Computed values

At the r2SCAN level, EuLiO₂ (R3̄m, No. 166) shows a magnetization M of 1.5 μB/atom.
At the PET-OMat-S (machine-learned potential) level, BFePd (Ima2, No. 46) shows a volume per atom of 11 Å^3/atom.
According to vdW-DF2, AlBN₂ (Pmm2, No. 25) has a harmonic average of the effective mass of holes over crystal directions of 1.764 m₀.
According to PBEsol, zirconia (Pca2₁, No. 29) has a volume per atom of 11 Å^3/atom. When it is measured, the volume is 11.28 Å³/atom (diffraction).
According to rev-vdW-DF2, Ge₂O₅SnZn (P3m1, No. 156) has a formation energy of -1.3 eV/atom.
According to MS2, ordered Cs₀.₅Li₁.₅S (P3̄m1, No. 164) has a formation energy of -1.1 eV/atom.
At the LAK level, AgAl₄Cu (P4/mmm, No. 123) shows a density of states within about 0.2 eV of the Fermi energy of 0.271 states/eV per atom.
According to SCAN, PtTe (P4₂/mmc, No. 131) has a calculated electronic band gap of 0.0 eV. In experiments on PtTe (R-3m), the band gap is 0 eV (a metal, no gap).
According to SevenNet-0 (machine-learned potential), O₅Rb₂Sn₂ (P4/mmm, No. 123) (under uniaxial strain of +1.2% in the [100] direction) has a strain energy of 0.474 meV per atom and a uniaxial normal stress (compression negative) of 0.787 GPa.
At the PBE+U level, Ba₃O₆ScV (C2/c, No. 15) shows a formation energy of -3.2 eV/atom.
At the PBEsol level, B2 IrAl (Pm-3m) shows a length of lattice vector a of 2.992 Å, a crystallographic density Dx of 13.59 g/cm³ and an average nearest-neighbor distance of 2.591 Å. When it is measured, a = 2.983 Å (powder) and the density is 13.709 g/cm³ (X-ray).
At the PBEsol+U level, Nb₂O₁₀TaV (Pm, No. 6) (+2% [010] uniaxial strain, lateral dimensions fixed) (remark: doubtful: the differences between the cells may be largely numerical noise or rounding) shows a me* of 1.56 m₀.
At the PBEsol level, C₂HfSi (P6₃mc, No. 186) shows a me* of 0.31 m₀.
At the PBEsol level, BaCOSn (P3m1, No. 156) (under an applied pressure of 3 GPa) shows a length of lattice vector a of 3.726 Å, a cell length c of 6.482 Å, a crystallographic density Dx of 6.052 g/cm³, an average nearest-neighbor distance of 2.204 Å, a shortest bond length from Ba to its first coordination sphere of 2.389 Å and a maximum distance from Ba to its first-shell neighbors of 2.389 Å.
At the rev-vdW-DF2 level, ordered Mo₀.₇₅W₀.₂₅Te₂ (Imm2, No. 44) shows a formation energy of -0.2 eV/atom.
According to LDA, FeLiNbO₄ (Imma, No. 74) (under uniaxial strain of +1.2% in the [100] direction) (remark: doubtful) has a density of states within about 0.4 eV of the Fermi energy of 0.375 states/eV per atom and a near-EF spin polarization of -76.68 %.